Simulation summary

Crystal  Symmetry  Method  Remark  Result  lab value
Mo2O3  R-3c  TASK  -  density of states within about 0.2 eV of the Fermi level 0.130 states/eV per atom  -
BaSrPBr  R3m  vdW-DF2  doubtful  hole mass (harmonic mean over directions) 2.074 m_e  -
InGa3N4  Amm2  HSE06 hybrid DFT  -  calculated smallest direct gap 1.970 eV  In0.25Ga0.75N (alloy, wurtzite, P63mc): band gap 2.71 eV (film, spectroscopic ellipsometry)
luzonite-type InGa3P4  P-43m  r2SCAN meta-GGA  doubtful  mean lattice thermal conductivity at 300 K 62.73 W/(m K); mean lattice thermal conductivity at 300 K with a single isotope of each element 65.67 W/(m K)  -